Relaxed structures from a DFT study of Sc on Ge's site in GeO2 (P3121)

They can include metastable forms and reference structures, such as a clean host or a free molecule. Learned potentials proposed many of the starting structures, and made any amorphous part.

A periodic cell (Ge53O108Sc, charge +3, atomic moments summing to 1.7 μB), relaxed in r2SCAN with forces of up to 0.13 eV/Å left:
162
Lattice="7.4813 -4.3193 -11.3487 0 8.6387 -11.3487 7.4813 4.3193 11.3487" pbc="T T T"
O 8.219 4.752 -21.049
O 7.959 2.486 -17.479
Ge 6.254 2.413 -16.977
O 5.701 3.994 -16.52
O 8.6 5.597 -15.663
O 3.651 5.712 -15.628
O 6.276 1.372 -15.513
Ge 9.701 4.326 -15.175
Ge 7.235 -0.008 -15.129
Ge 4.675 4.382 -15.113
O 8.745 2.881 -14.688
O 11.151 7.219 -14.625
O 6.161 7.319 -14.65
O 10.674 4.618 -13.734
O 5.739 4.692 -13.745
O 8.36 0.272 -13.617
Ge 6.387 6.257 -13.253
Ge 8.958 2.053 -13.173
Ge 11.331 6.179 -13.203
O 5.562 1.712 -12.788
O 3.065 6.038 -12.762
O 8.065 6 -12.782
Ge 8.786 -1.05 -12.292
O 8.022 2.59 -11.815
O 5.604 6.915 -11.824
O 10.525 6.9 -11.814
Ge 6.314 2.416 -11.36
Ge 8.838 6.698 -11.351
Ge 3.904 6.769 -11.381
Ge 13.82 6.653 -11.324
O 3.318 8.372 -11.052
O 10.687 3.914 -10.881
O 5.754 3.989 -10.855
O 13.175 8.227 -10.857
O 8.224 8.276 -10.868
O 8.446 -0.479 -10.692
O 6.166 1.267 -10.027
O 8.639 5.629 -9.956
O 3.677 5.735 -9.96
O 11.206 1.32 -9.867
O 13.775 5.701 -9.822
Ge 7.229 0.002 -9.455
Ge 9.681 4.303 -9.468
Ge 4.704 4.394 -9.486
Ge 7.201 8.633 -9.475
Ge 12.166 8.614 -9.453
O 0.782 7.986 -9.135
O 6.238 -1.387 -9.048
O 8.667 2.946 -8.986
O 3.7 3.018 -9.025
O 6.161 7.307 -8.989
O 11.16 7.263 -8.959
O 3.181 9.161 -8.237
O 8.229 0.358 -8.056
O 10.706 4.639 -8.069
O 5.691 4.707 -8.053
O 8.191 9.018 -8.067
O 13.191 9.001 -8.057
Ge 6.317 -2.374 -7.575
Ge 8.87 1.928 -7.557
Ge 3.925 1.966 -7.633
Ge 11.307 6.207 -7.553
Ge 6.368 6.26 -7.586
O 8.008 -2.577 -7.111
O 5.576 1.733 -7.09
O 10.54 1.669 -7.058
O 8.028 6.013 -7.07
O 12.961 5.922 -6.975
O 3.013 5.711 -6.756
Ge 1.318 5.368 -6.643
O 5.503 -1.64 -6.197
O 8.061 2.628 -6.153
O 3.062 2.689 -6.242
O 10.516 6.928 -6.155
O 5.526 6.997 -6.211
O 10.503 -1.659 -6.099
O 13.028 2.615 -6.129
Ge 3.83 -1.907 -5.713
Ge 8.804 -1.92 -5.678
Ge 1.455 2.277 -5.72
Ge 6.384 2.417 -5.674
Ge 11.339 2.372 -5.65
Ge 8.84 6.71 -5.664
Ge 3.933 6.696 -5.583
O 3.144 -0.343 -5.253
O 8.194 -0.353 -5.181
O 0.876 4.027 -5.235
O 5.748 3.993 -5.19
O 10.74 3.95 -5.168
O 3.19 8.258 -5.249
O 8.226 8.284 -5.178
O 6.154 1.371 -4.262
O 8.657 5.651 -4.261
O 11.17 1.308 -4.245
O 1.246 1.423 -4.213
O 6.2 9.965 -4.204
O 3.811 5.759 -4.087
Ge 12.155 -0.079 -3.8
Ge 2.211 -0.03 -3.794
Ge 7.19 0.024 -3.777
Ge 9.707 4.327 -3.781
Ge 4.832 4.365 -3.737
Ge 7.249 8.626 -3.748
O 13.705 2.973 -3.366
O 8.672 2.99 -3.3
O 3.687 3.076 -3.294
O 6.219 7.277 -3.273
O 11.166 7.317 -3.319
O 8.617 11.665 -3.244
O 3.3 0.359 -2.466
O 13.19 0.302 -2.4
O 8.209 0.372 -2.377
O 10.744 4.689 -2.394
O 8.26 8.996 -2.351
O 5.83 4.649 -2.315
Ge 3.956 1.907 -2.007
Ge 8.879 1.926 -1.909
Ge 13.722 1.886 -1.939
Ge 6.437 6.245 -1.858
Ge 11.351 6.265 -1.91
Ge 8.863 10.573 -1.858
O 0.479 1.831 -1.479
O 5.556 1.683 -1.374
O 10.548 1.688 -1.41
O 8.105 6.029 -1.369
O 5.505 10.203 -1.325
O 3.04 5.861 -1.245
O 2.937 2.601 -0.642
O 8.082 2.634 -0.49
O 12.988 2.662 -0.55
O 5.577 6.937 -0.471
O 10.586 6.964 -0.48
O 8.006 11.251 -0.469
Ge 6.424 2.402 -0.003
Ge 11.324 2.394 0.01
Ge 8.919 6.73 0.031
Ge 3.935 6.686 0.08
O 5.702 3.937 0.475
O 10.718 3.966 0.501
O 8.25 8.286 0.524
Sc 2.912 1.228 1.322
O 6.128 1.315 1.364
O 11.157 1.33 1.406
O 8.694 5.685 1.436
Ge 4.78 4.31 1.928
Ge 9.713 4.33 1.907
Ge 7.235 8.592 1.925
O 3.775 2.919 2.406
O 8.646 3.019 2.394
O 6.151 7.289 2.402
O 5.766 4.638 3.339
O 10.741 4.713 3.296
O 8.319 8.781 3.325
Ge 8.844 1.932 3.773
Ge 6.333 6.233 3.809
Ge 3.891 1.869 3.944
O 10.526 1.688 4.236
O 5.577 1.666 4.345
O 8.013 5.973 4.297
O 8.073 2.624 5.211
Ge 6.418 2.364 5.736
O 5.732 3.926 6.177

A periodic cell (Ge53O108Sc, charge +2, atomic moments summing to 0.8 μB), relaxed in r2SCAN with forces of up to 0.12 eV/Å left:
162
Lattice="7.4813 -4.3193 -11.3487 0 8.6387 -11.3487 7.4813 4.3193 11.3487" pbc="T T T"
O 7.967 2.481 -17.48
Ge 6.264 2.414 -16.974
O 5.693 3.992 -16.532
O 8.6 5.567 -15.685
O 3.671 5.715 -15.623
O 6.281 1.387 -15.504
Ge 9.704 4.314 -15.15
Ge 7.226 -0.011 -15.131
Ge 4.686 4.377 -15.112
O 8.73 2.881 -14.679
O 6.172 7.295 -14.662
O 11.161 7.193 -14.614
O 5.773 4.67 -13.759
O 10.677 4.612 -13.71
O 8.324 0.274 -13.63
Ge 6.409 6.238 -13.262
Ge 8.901 2.038 -13.163
Ge 11.368 6.161 -13.188
O 5.538 1.719 -12.768
O 8.097 6.009 -12.807
O 3.098 6.062 -12.759
Ge 8.725 -1.062 -12.245
O 7.976 2.685 -11.84
O 5.646 6.89 -11.827
O 10.553 6.879 -11.802
Ge 6.283 2.463 -11.352
Ge 8.859 6.697 -11.366
Ge 3.935 6.835 -11.389
O 3.446 8.464 -11.108
O 5.695 4.037 -10.882
O 13.126 8.226 -10.911
O 8.26 8.275 -10.869
O 8.273 -0.183 -10.834
O 10.698 3.878 -10.844
O 8.036 -3.057 -10.104
O 6.099 1.379 -9.97
O 8.644 5.633 -9.969
O 3.68 5.808 -9.958
O 11.119 1.235 -9.866
O 13.769 5.713 -9.817
O 0.802 8.665 -9.652
Ge 7.154 0.074 -9.459
Ge 9.681 4.313 -9.458
Ge 4.673 4.442 -9.493
Ge 7.255 8.626 -9.459
Ge 12.203 8.634 -9.462
O 6.127 -1.267 -9
O 8.639 2.982 -8.97
O 3.657 3.074 -9.019
O 6.203 7.307 -8.98
O 11.18 7.296 -8.946
O 8.195 0.385 -8.077
O 5.682 4.713 -8.064
O 10.7 4.665 -8.06
O 3.212 8.993 -8.054
O 8.26 8.995 -8.055
O 13.208 9.036 -8.063
Ge 6.35 -2.342 -7.603
Ge 8.838 1.943 -7.558
Ge 3.9 1.998 -7.65
Ge 11.314 6.231 -7.551
Ge 6.367 6.256 -7.579
O 8.044 -2.524 -7.146
O 10.507 1.679 -7.066
O 5.546 1.755 -7.098
O 8.023 5.994 -7.057
O 12.958 5.918 -6.963
O 3.004 5.695 -6.77
Ge 1.308 5.36 -6.658
O 3.007 2.682 -6.258
O 5.551 -1.658 -6.179
O 13.003 2.585 -6.153
O 5.519 6.967 -6.195
O 10.55 -1.704 -6.069
O 8.032 2.632 -6.144
O 10.51 6.938 -6.15
Ge 1.393 2.259 -5.763
Ge 3.874 -1.9 -5.704
Ge 8.841 -1.936 -5.683
Ge 6.355 2.404 -5.667
Ge 11.321 2.354 -5.653
Ge 8.837 6.707 -5.66
Ge 3.918 6.669 -5.581
O 0.841 4.012 -5.256
O 8.242 -0.367 -5.165
O 3.167 -0.342 -5.25
O 10.734 3.933 -5.157
O 5.687 3.956 -5.164
O 3.216 8.236 -5.203
O 8.197 8.269 -5.172
O 6.146 1.327 -4.282
O 11.147 1.273 -4.263
O 1.202 1.389 -4.263
O 8.656 5.65 -4.255
O 6.214 9.97 -4.181
O 3.765 5.712 -4.097
Ge 12.148 -0.103 -3.811
Ge 2.198 -0.03 -3.812
Ge 7.199 0 -3.789
Ge 9.697 4.318 -3.776
Ge 4.767 4.314 -3.705
Ge 7.251 8.621 -3.721
O 13.658 2.982 -3.41
O 8.657 2.983 -3.3
O 11.162 7.325 -3.312
O 8.621 11.647 -3.261
O 3.638 3.041 -3.221
O 6.193 7.297 -3.234
O 3.247 0.354 -2.455
O 13.165 0.311 -2.41
O 8.185 0.369 -2.371
O 10.732 4.689 -2.391
O 8.308 8.984 -2.356
O 5.798 4.633 -2.315
Ge 13.688 1.905 -1.975
Ge 3.871 1.883 -1.898
Ge 8.841 1.928 -1.897
Ge 11.333 6.267 -1.904
Ge 8.895 10.573 -1.865
Ge 6.392 6.224 -1.845
O 0.452 1.863 -1.566
O 5.512 1.673 -1.361
O 10.513 1.689 -1.404
O 8.066 6.012 -1.364
O 5.543 10.197 -1.311
O 2.994 5.861 -1.246
O 2.865 2.621 -0.566
O 12.961 2.686 -0.583
O 8.028 2.646 -0.498
O 10.548 6.961 -0.484
O 8.038 11.242 -0.475
O 5.535 6.877 -0.441
Ge 6.379 2.37 0.017
Ge 11.312 2.395 0.003
Ge 8.883 6.721 0.028
Ge 6.375 10.996 0.037
Ge 3.891 6.626 0.105
O 5.631 3.89 0.502
O 10.694 3.965 0.488
O 8.219 8.275 0.529
O 6.203 1.322 1.421
O 11.171 1.34 1.404
O 8.672 5.675 1.435
Sc 2.63 0.992 1.506
Ge 4.665 4.2 1.943
Ge 9.704 4.329 1.904
Ge 7.202 8.589 1.927
O 3.694 2.797 2.44
O 8.655 3.014 2.415
O 6.106 7.285 2.387
O 5.673 4.605 3.329
O 10.74 4.736 3.277
O 8.286 8.756 3.329
Ge 8.875 1.925 3.79
Ge 6.272 6.194 3.768
Ge 3.915 1.769 3.977
O 10.562 1.704 4.243
O 7.959 5.945 4.254
O 5.622 1.655 4.351
O 8.101 2.606 5.231
Ge 6.441 2.353 5.747
O 5.751 3.916 6.183

A periodic cell (Ge53O108Sc, atomic moments summing to 0.8 μB), relaxed in r2SCAN:
162
Lattice="7.4813 -4.3193 -11.3487 0 8.6387 -11.3487 7.4813 4.3193 11.3487" pbc="T T T"
O 8.037 2.449 -17.374
Ge 6.327 2.367 -16.99
O 5.724 3.956 -16.541
O 8.678 5.647 -15.658
O 3.714 5.675 -15.602
Ge 9.717 4.314 -15.159
Ge 7.145 0.002 -15.129
Ge 4.739 4.329 -15.122
O 6.219 7.291 -14.67
O 11.192 7.289 -14.654
O 8.647 3.026 -14.629
O 10.778 4.665 -13.788
O 8.17 0.398 -13.747
O 5.784 4.675 -13.739
Ge 6.444 6.237 -13.271
Ge 11.404 6.225 -13.26
Ge 8.812 1.954 -13.237
O 8.121 6.023 -12.79
O 5.53 1.691 -12.732
O 3.097 6.062 -12.737
O 8 2.698 -11.855
O 5.647 6.927 -11.852
O 10.594 6.909 -11.843
Ge 8.755 -1.745 -11.422
Ge 11.324 2.356 -11.352
Ge 3.975 6.733 -11.357
Ge 8.912 6.709 -11.364
Ge 6.338 2.429 -11.345
O 8.143 -0.154 -10.941
O 10.714 3.933 -10.865
O 5.676 3.994 -10.887
O 3.345 8.313 -10.854
O 8.285 8.279 -10.868
O 13.245 8.228 -10.836
O 8.411 -2.787 -10.081
O 11.128 1.29 -9.955
O 13.599 5.554 -9.954
O 8.688 5.66 -9.961
O 6.134 1.431 -9.902
O 3.717 5.714 -9.936
Ge 7.176 0.076 -9.474
Ge 4.71 4.34 -9.451
Ge 9.713 4.319 -9.464
Sc 1.907 8.633 -9.466
Ge 7.281 8.638 -9.457
Ge 12.225 8.639 -9.455
O 6.118 -1.236 -8.959
O 3.643 3.033 -8.954
O 8.659 3.002 -8.969
O 6.223 7.317 -8.975
O 11.166 7.325 -8.955
O 0.925 7.104 -8.83
O 8.209 0.381 -8.071
O 5.752 4.683 -8.068
O 10.723 4.686 -8.061
O 3.337 8.963 -8.07
O 13.243 9.05 -8.075
O 8.287 8.998 -8.047
Ge 6.378 -2.33 -7.598
Ge 8.843 1.943 -7.567
Ge 3.841 1.964 -7.56
Ge 6.365 6.256 -7.571
Ge 11.35 6.253 -7.565
Ge 1.271 6.065 -7.488
O 8.067 -2.608 -7.137
O 5.511 1.715 -7.068
O 10.514 1.697 -7.077
O 2.986 5.9 -7.071
O 8.032 6.019 -7.059
O 13.025 6.027 -7.082
O 5.593 -1.678 -6.153
O 10.574 -1.745 -6.176
O 2.998 2.64 -6.163
O 8.021 2.638 -6.168
O 13.01 2.626 -6.176
O 5.491 6.934 -6.197
O 10.533 6.939 -6.156
Ge 3.919 -1.903 -5.652
Ge 8.886 -1.939 -5.711
Ge 1.329 2.368 -5.673
Ge 6.349 2.397 -5.674
Ge 11.342 2.383 -5.675
Ge 3.819 6.661 -5.716
Ge 8.859 6.713 -5.664
O 3.179 8.239 -5.255
O 8.271 -0.366 -5.213
O 0.681 3.924 -5.168
O 5.708 3.96 -5.184
O 10.713 3.951 -5.186
O 8.232 8.28 -5.169
O 3.288 -0.345 -5.128
O 1.165 1.3 -4.278
O 6.19 1.318 -4.285
O 11.156 1.304 -4.289
O 3.671 5.668 -4.259
O 8.672 5.658 -4.26
O 13.551 5.635 -4.247
O 6.218 9.991 -4.24
Ge 2.233 0.009 -3.752
Ge 7.247 -0.006 -3.815
Ge 12.219 -0.007 -3.79
Ge 4.697 4.322 -3.782
Ge 9.71 4.321 -3.781
Ge 7.248 8.649 -3.749
O 3.668 2.978 -3.301
O 8.67 2.988 -3.299
O 13.55 3.009 -3.312
O 6.192 7.325 -3.277
O 11.157 7.341 -3.269
O 8.676 11.636 -3.248
O 8.233 0.362 -2.396
O 13.211 0.364 -2.375
O 5.714 4.681 -2.384
O 10.719 4.69 -2.381
O 8.274 9.009 -2.352
O 3.184 0.403 -2.313
Ge 8.859 1.929 -1.899
Ge 13.81 1.954 -1.92
Ge 6.352 6.243 -1.89
Ge 11.345 6.257 -1.887
Ge 3.821 1.981 -1.848
Ge 8.889 10.58 -1.85
O 0.556 1.87 -1.535
O 5.493 1.707 -1.367
O 10.533 1.7 -1.407
O 3 5.999 -1.399
O 8.023 6 -1.395
O 5.598 10.322 -1.411
O 8.033 2.62 -0.501
O 13.024 2.61 -0.479
O 2.987 2.74 -0.492
O 5.514 6.923 -0.495
O 10.515 6.94 -0.484
O 8.072 11.246 -0.42
Ge 6.366 2.384 0.008
Ge 11.348 2.385 0.003
Ge 8.844 6.695 0.005
Ge 6.381 10.97 0.037
O 5.75 3.956 0.502
O 10.717 3.951 0.497
O 8.205 8.256 0.506
O 6.224 1.323 1.412
O 11.165 1.312 1.392
O 8.659 5.639 1.409
Ge 4.711 4.299 1.887
Ge 9.711 4.319 1.901
Ge 7.176 8.562 1.912
O 6.13 7.211 2.344
O 3.713 2.929 2.373
O 8.683 2.981 2.4
O 5.682 4.642 3.321
O 10.716 4.706 3.299
O 8.146 8.792 3.376
Ge 3.966 1.904 3.789
Ge 8.908 1.929 3.802
Ge 6.337 6.208 3.784
O 5.637 1.705 4.288
O 10.589 1.729 4.283
O 7.999 5.941 4.294
O 8.113 2.615 5.225
Ge 6.434 2.4 5.704
O 5.773 3.963 6.17

A periodic cell (Ge23O48Sc, charge +3, net moment 2 μB), relaxed in HSE06 with forces of up to 0.38 eV/Å left:
72
Lattice="-4.9875 -8.6387 0 -9.9751 0 0 0 0 -11.3487" pbc="T T T"
Ge -8.594 -6.256 -11.328
Ge -11.039 -1.966 -11.279
O -6.639 -0.308 -11.034
O -9.264 -4.732 -10.841
O -1.781 -0.445 -10.842
O -4.039 -4.858 -10.673
Sc -12.009 -7.409 -10.078
O -8.827 -7.363 -9.999
O -6.246 -3.009 -10.035
O -11.073 -2.928 -9.819
O -14.198 -8.227 -9.705
Ge -5.249 -4.301 -9.487
Ge -2.779 -0.014 -9.467
Ge -10.147 -4.326 -9.404
O -9.157 -0.614 -9.095
O -11.174 -5.692 -8.962
O -6.249 -5.645 -9.028
O -3.789 -1.324 -8.962
O -11.799 -8.069 -8.284
O -6.776 -8.197 -8.101
O -4.298 -3.922 -8.085
O -9.079 -4.151 -8.042
Ge -6.13 -6.658 -7.616
Ge -3.67 -2.384 -7.593
Ge -11.129 -6.744 -7.454
O -4.486 -6.837 -7.087
O -9.484 -6.976 -6.969
O -2.04 -2.654 -7.044
Ge -8.665 -3.312 -6.612
O -6.983 -3.014 -6.617
O -11.964 -5.96 -6.159
O -6.974 -5.998 -6.223
O -4.493 -1.706 -6.213
O -9.536 -1.905 -6.147
Ge -8.563 -6.349 -5.667
Ge -3.641 -6.252 -5.687
Ge -1.249 -1.947 -5.684
Ge -6.045 -1.998 -5.534
O -9.144 -4.619 -5.279
O -6.776 -0.462 -5.225
O -1.806 -0.382 -5.199
O -4.195 -4.717 -5.052
O -13.761 -7.342 -4.337
O -11.311 -2.995 -4.278
O -8.729 -7.282 -4.216
O -6.003 -2.878 -4.007
Ge -10.206 -4.211 -3.779
Ge -7.742 -0.01 -3.846
Ge -2.749 -0.027 -3.784
Ge -5.223 -4.38 -3.72
O -11.13 -5.614 -3.383
O -6.351 -5.589 -3.251
O -3.683 -1.414 -3.267
O -8.727 -1.318 -3.277
O -11.653 -8.221 -2.54
O -9.147 -3.894 -2.465
O -6.752 -8.288 -2.401
O -4.093 -4.074 -2.194
Ge -11.014 -6.71 -2.034
Ge -6.219 -6.724 -1.919
Ge -8.551 -2.348 -1.883
Ge -3.506 -2.318 -1.809
O -4.525 -6.774 -1.494
O -6.927 -2.629 -1.365
O -9.459 -6.934 -1.341
O -1.94 -2.769 -1.237
Ge -3.701 -5.375 -0.921
O -12.045 -6.03 -0.705
O -6.964 -6.044 -0.51
O -4.415 -1.787 -0.471
O -9.435 -1.708 -0.523
Ge -6.105 -1.891 -0.015

A periodic cell (Ge23O48Sc, charge +2, net moment 1 μB), relaxed in HSE06 with forces of up to 0.16 eV/Å left:
72
Lattice="-4.9875 -8.6387 0 -9.9751 0 0 0 0 -11.3487" pbc="T T T"
Ge -8.622 -6.298 -11.31
Ge -10.995 -2.018 -11.235
O -6.535 -0.217 -11.123
O -1.77 -0.5 -10.865
O -9.328 -4.795 -10.81
O -4.143 -4.635 -10.762
O -4.403 -7.463 -10.131
O -8.718 -7.363 -9.95
O -6.291 -2.896 -10.007
Sc -12.328 -7.666 -9.886
O -11.119 -3.008 -9.796
O -9.126 -0.007 -9.635
Ge -5.309 -4.218 -9.496
Ge -2.679 -0.02 -9.456
Ge -10.237 -4.439 -9.375
O -6.313 -5.544 -8.995
O -11.249 -5.804 -8.915
O -3.717 -1.302 -8.931
O -11.759 -8.24 -8.092
O -6.685 -8.188 -8.093
O -4.329 -3.884 -8.099
O -9.15 -4.217 -8.019
Ge -6.068 -6.629 -7.652
Ge -3.664 -2.374 -7.581
Ge -11.088 -6.847 -7.417
O -4.413 -6.748 -7.14
O -9.416 -7 -6.975
O -2.059 -2.706 -6.994
Ge -8.684 -3.356 -6.625
O -7.002 -3.042 -6.635
O -6.908 -6.035 -6.214
O -4.513 -1.701 -6.213
O -11.892 -6.028 -6.102
O -9.537 -1.952 -6.124
Ge -8.504 -6.374 -5.673
Ge -13.568 -6.26 -5.69
Ge -6.068 -2.02 -5.55
Ge -1.243 -2.001 -5.647
O -9.116 -4.659 -5.264
O -6.802 -0.499 -5.197
O -1.794 -0.433 -5.172
O -4.138 -4.73 -5.034
O -13.804 -7.389 -4.381
O -11.284 -3.058 -4.25
O -8.701 -7.305 -4.223
O -5.994 -2.904 -4.032
Ge -10.179 -4.279 -3.75
Ge -2.744 -0.055 -3.767
Ge -7.779 -0.031 -3.834
Ge -5.185 -4.386 -3.715
O -11.123 -5.649 -3.313
O -6.356 -5.575 -3.281
O -3.659 -1.448 -3.244
O -8.761 -1.333 -3.242
O -11.701 -8.227 -2.533
O -9.085 -3.936 -2.469
O -6.753 -8.277 -2.395
O -4.071 -4.088 -2.205
Ge -11.068 -6.743 -1.944
Ge -6.252 -6.695 -1.934
Ge -8.521 -2.385 -1.868
Ge -3.469 -2.357 -1.782
O -4.553 -6.743 -1.552
O -6.879 -2.612 -1.38
O -9.481 -6.978 -1.324
O -1.884 -2.778 -1.238
Ge -3.734 -5.393 -0.878
O -12.088 -6.02 -0.658
O -7.014 -6.008 -0.543
O -9.385 -1.807 -0.475
O -4.379 -1.805 -0.458
Ge -6.081 -1.827 -0.03

A periodic cell (Ge23O48Sc, charge +1), relaxed in HSE06 with forces of up to 0.23 eV/Å left:
72
Lattice="-4.9875 -8.6387 0 -9.9751 0 0 0 0 -11.3487" pbc="T T T"
Ge -6.37 -2.05 -11.166
O -9.191 -4.727 -10.884
O -4.242 -4.548 -10.937
O -1.799 -0.434 -10.848
O -7.418 -0.884 -10.167
O -13.959 -7.046 -10.024
O -8.676 -7.271 -9.921
O -11.122 -2.979 -9.938
O -6.267 -3.109 -9.821
Ge -10.163 -4.356 -9.492
Ge -7.673 -8.6 -9.444
Ge -5.112 -4.341 -9.45
O -8.422 -1.558 -9.377
O -11.165 -5.632 -8.914
O -6.237 -5.526 -8.863
O -3.719 -1.201 -8.82
Sc -13.698 -8.221 -8.603
O -6.416 -8.193 -8.241
O -9.07 -4 -8.151
O -4.08 -3.92 -8.114
O -11.96 -8.087 -7.846
Ge -8.303 -2.525 -7.757
Ge -3.518 -2.378 -7.55
Ge -11.076 -6.668 -7.508
Ge -6.12 -6.608 -7.54
O -4.426 -6.867 -7.057
O -6.758 -2.624 -7.051
O -1.846 -2.591 -7.148
O -9.43 -6.984 -7.026
O -9.364 -1.498 -6.751
O -11.893 -5.849 -6.169
O -6.939 -6.118 -6.129
O -4.324 -1.797 -6.116
Ge -10.895 -1.881 -5.868
Ge -8.588 -6.376 -5.632
Ge -13.495 -6.209 -5.631
Ge -5.98 -1.936 -5.629
O -9.134 -4.804 -5.169
O -1.648 -0.433 -5.224
O -4.25 -4.742 -5.088
O -6.573 -0.395 -5.112
O -10.964 -2.924 -4.481
O -13.676 -7.398 -4.386
O -8.701 -7.461 -4.292
O -6.289 -3.03 -4.319
Ge -10.175 -4.338 -3.863
Ge -2.655 -0.117 -3.806
Ge -7.633 -0.003 -3.781
Ge -5.304 -4.338 -3.747
O -8.642 -1.352 -3.368
O -6.326 -5.665 -3.303
O -11.24 -5.606 -3.318
O -3.752 -1.335 -3.215
O -6.638 -8.309 -2.455
O -11.741 -8.183 -2.355
O -9.283 -3.921 -2.432
O -4.465 -3.843 -2.31
Ge -8.707 -2.362 -1.953
Ge -6.104 -6.736 -1.941
Ge -11.1 -6.627 -1.899
Ge -3.874 -2.302 -1.763
O -4.428 -6.809 -1.496
O -9.475 -6.928 -1.359
O -2.276 -2.68 -1.206
O -7.154 -2.644 -1.232
O -9.664 -1.63 -0.715
O -6.933 -6.121 -0.537
O -11.955 -5.982 -0.526
O -4.819 -1.546 -0.458
Ge -3.658 -6.129 -0.085
Ge -8.577 -6.28 -0.017
Ge -1.228 -1.986 -0.022

A periodic cell (Ge23O48Sc, net moment 1 μB), relaxed in HSE06 with forces of up to 0.29 eV/Å left:
72
Lattice="-4.9875 -8.6387 0 -9.9751 0 0 0 0 -11.3487" pbc="T T T"
Ge -11.074 -2.016 -11.32
O -4.273 -4.545 -10.936
O -6.661 -0.359 -10.908
O -9.2 -4.754 -10.808
O -1.683 -0.465 -10.804
O -13.997 -7.143 -10.106
O -8.698 -7.344 -9.972
O -11.269 -3.119 -9.982
O -6.233 -2.9 -9.99
Sc -8.038 -0.059 -9.615
Ge -5.234 -4.229 -9.513
Ge -2.676 0 -9.457
Ge -10.211 -4.383 -9.445
O -11.219 -5.733 -8.95
O -6.282 -5.505 -8.952
O -3.717 -1.277 -8.916
O -9.006 -1.473 -8.779
O -6.683 -8.165 -8.102
O -4.215 -3.892 -8.132
O -11.666 -8.231 -7.989
O -9.297 -4.095 -7.987
Ge -6.081 -6.61 -7.627
Ge -3.617 -2.368 -7.563
Ge -11.009 -6.615 -7.477
Ge -8.702 -2.528 -7.48
O -4.432 -6.871 -7.112
O -9.39 -6.922 -6.993
O -7.016 -2.673 -7.041
O -1.993 -2.624 -7.005
O -6.9 -6.013 -6.2
O -4.523 -1.713 -6.226
O -11.947 -6.073 -6.141
O -9.451 -1.896 -6.035
Ge -3.645 -6.266 -5.682
Ge -6.157 -1.977 -5.699
Ge -8.519 -6.246 -5.629
Ge -11.123 -2.008 -5.609
O -4.234 -4.72 -5.172
O -6.799 -0.436 -5.198
O -9.186 -4.732 -5.11
O -1.729 -0.442 -5.148
O -13.78 -7.36 -4.345
O -8.693 -7.33 -4.285
O -6.242 -2.996 -4.295
O -11.284 -3.078 -4.248
Ge -5.222 -4.304 -3.793
Ge -7.754 -0.005 -3.796
Ge -2.709 -0.015 -3.775
Ge -10.189 -4.326 -3.736
O -11.197 -5.647 -3.256
O -6.295 -5.584 -3.314
O -3.717 -1.33 -3.279
O -8.769 -1.288 -3.213
O -11.732 -8.217 -2.446
O -6.707 -8.219 -2.413
O -9.198 -3.897 -2.371
O -4.2 -3.915 -2.44
Ge -11.13 -6.693 -1.866
Ge -6.125 -6.653 -1.948
Ge -8.563 -2.362 -1.854
Ge -3.563 -2.392 -1.903
O -4.455 -6.768 -1.521
O -6.91 -2.583 -1.395
O -1.919 -2.622 -1.382
O -9.491 -6.946 -1.344
O -6.968 -6.045 -0.55
O -11.994 -5.98 -0.535
O -4.385 -1.702 -0.544
O -9.412 -1.752 -0.444
Ge -3.702 -6.115 -0.083
Ge -8.597 -6.29 -0.006
Ge -6.043 -1.865 -0.047

A periodic cell (Ge23O48Sc, charge -1), relaxed in HSE06:
72
Lattice="-4.9875 -8.6387 0 -9.9751 0 0 0 0 -11.3487" pbc="T T T"
Ge -11.064 -2.036 -11.301
O -6.708 -0.34 -10.998
O -4.305 -4.569 -10.94
O -9.22 -4.758 -10.781
O -1.684 -0.479 -10.81
O -8.685 -7.353 -9.988
O -13.954 -7.145 -10.03
O -11.28 -3.141 -9.973
O -6.238 -2.885 -9.999
Ge -7.652 -8.637 -9.458
Ge -5.248 -4.22 -9.517
Sc -7.866 -0.004 -9.46
Ge -10.234 -4.415 -9.397
O -11.227 -5.748 -8.917
O -6.291 -5.495 -8.942
O -8.972 -1.494 -8.88
O -3.693 -1.287 -8.929
O -6.674 -8.155 -8.106
O -4.232 -3.878 -8.134
O -9.289 -4.071 -7.974
O -11.696 -8.298 -7.924
Ge -6.078 -6.6 -7.613
Ge -3.619 -2.36 -7.567
Ge -11.071 -6.784 -7.501
Ge -8.691 -2.487 -7.535
O -4.439 -6.859 -7.094
O -9.401 -6.921 -7.014
O -7.021 -2.678 -7.036
O -1.994 -2.612 -7.012
O -11.91 -6.021 -6.153
O -6.914 -6.015 -6.193
O -4.512 -1.717 -6.22
O -9.451 -1.85 -6.086
Ge -13.562 -6.259 -5.696
Ge -8.553 -6.247 -5.667
Ge -6.161 -1.95 -5.719
Ge -11.108 -1.998 -5.627
O -4.225 -4.726 -5.182
O -9.18 -4.729 -5.104
O -6.755 -0.426 -5.141
O -1.721 -0.437 -5.148
O -13.762 -7.348 -4.345
O -8.695 -7.319 -4.296
O -11.271 -3.066 -4.262
O -6.236 -2.992 -4.319
Ge -7.696 -8.637 -3.785
Ge -10.205 -4.342 -3.751
Ge -5.215 -4.295 -3.815
Ge -7.753 0 -3.784
O -6.277 -5.573 -3.303
O -3.702 -1.32 -3.276
O -11.222 -5.648 -3.249
O -8.771 -1.292 -3.221
O -4.191 -3.907 -2.462
O -11.742 -8.212 -2.427
O -6.712 -8.199 -2.419
O -9.216 -3.912 -2.384
Ge -6.119 -6.641 -1.937
Ge -8.574 -2.38 -1.869
Ge -3.561 -2.39 -1.903
Ge -11.149 -6.689 -1.847
O -4.464 -6.795 -1.474
O -6.921 -2.623 -1.412
O -1.924 -2.624 -1.373
O -9.5 -6.922 -1.347
O -6.983 -6.027 -0.554
O -4.411 -1.714 -0.557
O -12.01 -5.961 -0.53
O -9.424 -1.78 -0.47
Ge -6.08 -1.854 -0.069
Ge -8.609 -6.277 0
Ge -3.703 -6.153 -0.028
